Computed values

GdBi2O4Br (P4/mmm) | HSE06 | electronic permittivity: 5.19 | refractive index: 2.28 | birefringence: 0.164 | reflectance below the gap: 0.152 | electronic polarisability: 19.7 Å³ per formula unit
Cu2HgO4 (I41/a) | HSE06 | electronic permittivity: 7.99 | refractive index: 2.83 | birefringence: 0.611 | reflectance below the gap: 0.228 | electronic polarisability: 13.0 Å³ per formula unit
BiZnF5 (C2/c) | HSE06 | electronic permittivity: 2.53 | refractive index: 1.59 | birefringence: 0.034 | reflectance below the gap: 0.052 | electronic polarisability: 8.71 Å³ per formula unit
HfSeS (P3m1) | r2SCAN and r2SCAN+rVV10 | electronic permittivity: 8.64 | ionic permittivity: 19.2 | refractive index: 2.94 | birefringence: 0.931 | reflectance below the gap: 0.242 | electronic polarisability: 12.2 Å³ per formula unit [expt.: HfSeS (CdI2 type, P-3m1): electronic permittivity 9.8 (in the basal plane, 298 K, infrared reflectance)]
ReOF4 (rhenium(VI) oxytetrafluoride) (C2/c) | r2SCAN+rVV10 and HSE06 | electronic permittivity: 2.40 | ionic permittivity: 1.70 | refractive index: 1.55 | birefringence: 0.052 | reflectance below the gap: 0.046 | electronic polarisability: 6.22 Å³ per formula unit
Bi2O3 (bismuth(III) oxide) (P63mc) | r2SCAN (remark: has imaginary modes) | electronic permittivity: 7.10 | refractive index: 2.66 | birefringence: 0.021 | reflectance below the gap: 0.206 | electronic polarisability: 12.2 Å³ per formula unit | highest polar longitudinal frequency: 611 cm-1 [expt.: Bi2O3 (P21/c): refractive index 2.45 (at 589 nm)]
NaV2O5 (Pmmn) | HSE06 | electronic permittivity: 19.3 | refractive index: 4.40 | birefringence: 5.299 | reflectance below the gap: 0.396 | electronic polarisability: 20.0 Å³ per formula unit [expt.: electronic permittivity 3.9 (single crystal, along c, 300 K, oscillator fit to infrared reflectivity)]
La3O2F5 (Pnma) | r2SCAN (remark: has imaginary modes) | electronic permittivity: 3.09 | refractive index: 1.76 | birefringence: 0.049 | reflectance below the gap: 0.076 | electronic polarisability: 15.1 Å³ per formula unit | highest polar longitudinal frequency: 549 cm-1
brookite (titania) | HSE06 | electronic permittivity: 5.59 | refractive index: 2.37 | birefringence: 0.095 | reflectance below the gap: 0.165 | electronic polarisability: 4.65 Å³ per formula unit [expt.: refractive index 2.586 (brookite, natural mineral), size of the birefringence 0.117 (brookite, single crystal, at 589 nm); TiO2 (P42/mnm): electronic permittivity 6.34 (average over crystal directions)]
Y3MgAlS7 (P63) | HSE06 | electronic permittivity: 5.85 | refractive index: 2.42 | birefringence: 0.000 | reflectance below the gap: 0.172 | electronic polarisability: 37.0 Å³ per formula unit
LaV3O9 (P21/m) | HSE06 | electronic permittivity: 3.99 | refractive index: 2.00 | birefringence: 0.123 | reflectance below the gap: 0.111 | electronic polarisability: 20.6 Å³ per formula unit
ZnRhF5 (C2/c) | r2SCAN | electronic permittivity: 3.21 | ionic permittivity: 5.25 | refractive index: 1.79 | birefringence: 0.104 | reflectance below the gap: 0.081 | electronic polarisability: 8.91 Å³ per formula unit
CdZn3Se4 (Amm2) | HSE06 | electronic permittivity: 6.07 | refractive index: 2.46 | birefringence: 0.008 | reflectance below the gap: 0.179 | electronic polarisability: 28.6 Å³ per formula unit
ZnBeTe2 (Pna21) | HSE06 | electronic permittivity: 7.05 | refractive index: 2.65 | birefringence: 0.043 | reflectance below the gap: 0.205 | electronic polarisability: 16.0 Å³ per formula unit
Ba7Cl2F12 (P-6) | HSE06 | electronic permittivity: 2.50 | refractive index: 1.58 | birefringence: 0.005 | reflectance below the gap: 0.051 | electronic polarisability: 32.5 Å³ per formula unit
Y2TeO6 (P212121) | r2SCAN | electronic permittivity: 3.73 | ionic permittivity: 8.50 | refractive index: 1.93 | birefringence: 0.014 | reflectance below the gap: 0.101 | electronic polarisability: 13.5 Å³ per formula unit
BaSr2Cr2O8 (C2) | r2SCAN+U and HSE06 (remark: has imaginary modes) | electronic permittivity: 3.72 | refractive index: 1.93 | birefringence: 0.014 | reflectance below the gap: 0.101 | electronic polarisability: 21.1 Å³ per formula unit | highest polar longitudinal frequency: 934 cm-1
CsTlBr4 (cesium tetrabromothallate(III)) (P212121) | HSE06 | electronic permittivity: 3.44 | refractive index: 1.86 | birefringence: 0.013 | reflectance below the gap: 0.090 | electronic polarisability: 23.6 Å³ per formula unit
half-Heusler ZrCoBi | HSE06 | electronic permittivity: 17.2 | refractive index: 4.15 | birefringence: 0.000 | reflectance below the gap: 0.374 | electronic polarisability: 11.9 Å³ per formula unit
wurtz-stannite AgCd2GaSe4 | r2SCAN and r2SCAN+rVV10 | electronic permittivity: 6.86 | ionic permittivity: 2.98 | refractive index: 2.62 | birefringence: 0.022 | reflectance below the gap: 0.200 | electronic polarisability: 33.4 Å³ per formula unit
Ba2Cu2CrF12 (P-1) | HSE06 | electronic permittivity: 7.01 | refractive index: 2.65 | birefringence: 2.201 | reflectance below the gap: 0.204 | electronic polarisability: 35.6 Å³ per formula unit
Cs2EuNb6Br18 (R-3) | PBEsol+U | electronic permittivity: 5.14 | ionic permittivity: 2.86 | refractive index: 2.27 | birefringence: 0.014 | reflectance below the gap: 0.150 | electronic polarisability: 108 Å³ per formula unit
CuScSnSe2S (Cmcm) | r2SCAN (remark: has imaginary modes) | electronic permittivity: 13.3 | refractive index: 3.64 | birefringence: 0.078 | reflectance below the gap: 0.324 | electronic polarisability: 24.0 Å³ per formula unit | highest polar longitudinal frequency: 294 cm-1
Se2S (P21) | HSE06 | electronic permittivity: 6.83 | refractive index: 2.61 | birefringence: 0.966 | reflectance below the gap: 0.199 | electronic polarisability: 12.7 Å³ per formula unit
KSbB2O6 (Cc) | r2SCAN | electronic permittivity: 2.86 | ionic permittivity: 4.27 | refractive index: 1.69 | birefringence: 0.093 | reflectance below the gap: 0.066 | electronic polarisability: 11.2 Å³ per formula unit
NiPtO3 (R-3) | HSE06 | electronic permittivity: 6.22 | refractive index: 2.49 | birefringence: 0.149 | reflectance below the gap: 0.183 | electronic polarisability: 8.03 Å³ per formula unit
YVO3 (Imma) | r2SCAN+U and HSE06 (remark: has imaginary modes) | electronic permittivity: 4.77 | refractive index: 2.18 | birefringence: 0.143 | reflectance below the gap: 0.138 | electronic polarisability: 7.55 Å³ per formula unit | highest polar longitudinal frequency: 778 cm-1
β-Sr2SiO4 (P21/c) | HSE06 | electronic permittivity: 2.97 | refractive index: 1.72 | birefringence: 0.027 | reflectance below the gap: 0.071 | electronic polarisability: 9.27 Å³ per formula unit [expt.: refractive index 1.732 (monoclinic, at 589 nm, middle principal value)]
GaAsO3 (Cm) | r2SCAN | electronic permittivity: 3.83 | ionic permittivity: 5.31 | refractive index: 1.96 | birefringence: 0.059 | reflectance below the gap: 0.105 | electronic polarisability: 7.23 Å³ per formula unit
LiO3 (lithium ozonide) (Imm2) | HSE06 | electronic permittivity: 2.86 | refractive index: 1.69 | birefringence: 0.454 | reflectance below the gap: 0.066 | electronic polarisability: 3.55 Å³ per formula unit
SrFeTi(PO4)3 (R3c) | r2SCAN+U and HSE06 (remark: has imaginary modes) | electronic permittivity: 3.16 | ionic permittivity: 9.71 | refractive index: 1.78 | birefringence: 0.030 | reflectance below the gap: 0.078 | electronic polarisability: 23.6 Å³ per formula unit
Ba(BF4)2 (barium tetrafluoroborate) (C2/m) | HSE06 | electronic permittivity: 1.97 | refractive index: 1.41 | birefringence: 0.015 | reflectance below the gap: 0.028 | electronic polarisability: 8.11 Å³ per formula unit